Simulation summary

- 4H-SiC in P63mc, -0.5% uniaxial strain along [0001]: DFT (PBEsol) lattice constant a 3.079 Å, lattice constant c 10.02 Å, density 3.236 g/cm³, mean distance to the nearest neighbour 1.883 Å, shortest distance from Si to its first shell of neighbours 1.882 Å, longest distance from Si to its first shell of neighbours 1.888 Å; vs experiment: unstrained SiC (4-layer polytype, P63mc): density = 3.18 g/cm³ (ceramic, sintered, mixed 4H/6H, powder with 0.38 wt% O); unstrained SiC (4H, P63mc): a = 3.081, c = 10.085 Å
- trigonal GaAl₂N₃ in P3m1, #156: PBE0@PBE computed smallest direct gap 4.738 eV; vs experiment: GaAl2N3 (alloy, P63mc): band gap = 4.87 eV (film, optical transmittance and reflectance)
- Al in Fm-3m, at 3 GPa: r2SCAN meta-GGA lattice constant a 3.950 Å, density 2.909 g/cm³, mean distance to the nearest neighbour 2.793 Å, shortest distance from Al to its first shell of neighbours 2.793 Å, longest distance from Al to its first shell of neighbours 2.793 Å, change in volume -2.952 %; vs experiment: Al (fcc, Fm-3m) at ambient pressure: a = 4.05 Å (298 K, X-ray diffraction), density = 2.7 g/cm³
- rock-salt ScN in Fm-3m, at 10 GPa: r2SCAN meta-GGA computed band gap 0.25 eV; vs experiment: ScN (rock salt, Fm-3m) at ambient pressure: band gap = 1.2 eV (ARPES)
- ZnSiO3 in C2/m, +1% uniaxial strain along [010]: DFT (PBE) computed smallest direct gap 2.668 eV
- CaTiSiO5 in C2/c, +4.5% biaxial strain in the (100) plane: PBE0 computed smallest direct gap 5.229 eV
- monoclinic TaNbVSi₆ in P2, #3: DFT-LDA (remark: doubtful: it includes the strain energy of another functional's geometry) formation energy -0.58 eV/atom
- AlTaO4 in Cmmm: SevenNet-l3i5 (machine-learned potential) formation energy -2.87 eV/atom